rhombohedral zinc metastannate [R3c], substitutional Sb impurity at the Zn site, 1 of 8 replaced
functional: MACE-MPA-0 (machine-learned potential)
substitution energy: 2.04 eV

L12 Ni3Fe (111) [Pm-3m], 8.2-Å-thick slab
functional: revPBE
density of electronic states g(E) within roughly 0.2 eV on either side of the Fermi level: 0.844 states/eV per atom
spin polarization near the Fermi level: -68.97 %
max. atomic spin moment ms: 2.975 μ_B

rhombohedral In2PSb (11-20) [R3m], 6.6-Å-thick slab
functional: PBE+D3(BJ)
conduction band minimum below the vacuum level: 4.53 eV

rhombohedral IGZO (11-20) [R3m], 5.0-Å-thick slab
functional: DFT-PBE
calculated band gap: 1.15 eV
lab value: bulk InGaZnO4 (R-3m): band gap 3.27 eV (powder, optical gap)

TaW [Cmmm], (010) surface, 4.6 Å film
functional: DFT-PBE
surface energy γ: 2.73 J/m^2

GaAlN2, (110) film, about 8 Å thick ({100} on the underlying cubic axes), with Y for the outermost Al
functional: DFT (LDA)
remark: doubtful
density of electronic states g(E) within roughly 0.2 eV on either side of the Fermi level: 0.049 states/eV per atom

trigonal Al3NPAs [P3m1]
functional: DFT-PBEsol
B0: 94 GPa

monoclinic GeSi3O8 [C2], neutral Si vacancy (site 2 of 2), 24-atom supercell
functional: DFT-PBEsol
mean outward NN displacement Δr around the defect: -0.240 Å
displacement d_max of the most displaced host atom: 0.937 Å

titanium nitride
functional: DFT-PBEsol
density of electronic states g(E) within roughly 0.2 eV on either side of the Fermi level: 0.421 states/eV per atom
average vF: 7.072 10⁵ m/s

tetragonal ZnPb3O4 [P4mm], substitutional In impurity at the Pb site (site 3 of 3), 16.7% In substitution
functional: PBEsol+D3
net spin magnetic moment per cell: 0.991 μ_B
max. atomic spin moment ms: 0.174 μ_B

rhombohedral HfNbC2 (10-10) [R-3m], 4.6-Å-thick slab
functional: DFT-PBE
remark: doubtful: it includes the strain energy of another functional's geometry
surface energy γ: 3.82 J/m^2

monoclinic SnSi4C3Ge2 [Cm], neutral Li in an interstitial position, vs. pure elements, 30 atoms/cell
functional: PBE+D3(BJ)
remark: doubtful: it includes the strain energy of another functional's geometry
formation enthalpy: 0.82 eV